DFT results

The (110) surface of ScZr4N5 (space group I4/m) (20.3 Å film) was studied in LDA (remark: doubtful: it includes the strain energy of another functional's geometry), where its surface energy per unit area equals 2.59 J m-2. The point defect Mo_{Nb} in rhombohedral Hf2Nb2VC5 (space group R-3m) (1/8 substitution) was studied in HSE06 (remark: doubtful: it includes the strain energy of another functional's geometry), where its energy of substitution equals 1.53 eV. Within r2SCAN+D3(BJ), Ga2Se3 (space group C2/m) (remark: doubtful) is found to have a mh* (harmonic average over directions) of 0.577 m_e. Within HSE06, CaNi4Sb2 (space group P42/mnm) (remark: doubtful: it includes the strain energy of another functional's geometry) is found to have an E_f of -0.34 eV/atom. Within TM, a two-dimensional (2D) nanosheet of monoclinic VPtSe3Te (space group Pm) (number of layers: 2) is found to have a total magnetic moment per atom of 0.17 μB per atom. Within B1WC, trigonal SrNb2O6 (space group P-31m) is found to have an atomic volume of 14.1 Å3/atom. When SrNb2O6 (P21/c) is measured, the volume is 13.18 Å³/atom (diffraction). Sb substituting for Cd (next to 3 S and 1 Te) in Cd2Zn4S3Te3 (space group P3m1) (1 in 8) was studied in HSE06, where its length of lattice vector a equals 4.206 Å, its c-axis lattice parameter equals 20.75 Å, its ⟨d⟩ from the doped site to its 4 NNs equals 2.828 Å and its per-atom volume change ΔV/V0 equals 0.994 %. tetragonal La2ZrRuAs2O2 (space group P-4m2) was studied in PBEsol, where its mean density of states in a window of roughly ±0.4 eV centred on EF equals 0.280 states/eV per atom. Within PBEsol, rhombohedral Ca2PtAl3 (space group R-3m) is found to have a mean density of states in a window of roughly ±0.4 eV centred on EF of 0.464 states/eV per atom. Within PET-OMat-S (machine-learned potential), L1₂-ordered Pt3Ag is found to have an E_f of 0.02 eV/atom. Within r2SCAN, the point defect In_{Ga}^{0} in tetragonal InGaN2 (space group P-4m2) (supercell of 32 atoms) is found to have an average outward displacement of the defect's nearest neighbors of 0.150 Å and a largest displacement magnitude among host-lattice atoms of 0.155 Å. a rhombohedral Lu2Te3(11-20) slab (space group R-3) (3.7 Å thick film) was studied in PBEsol, where its CBM depth below vacuum equals 3.94 eV.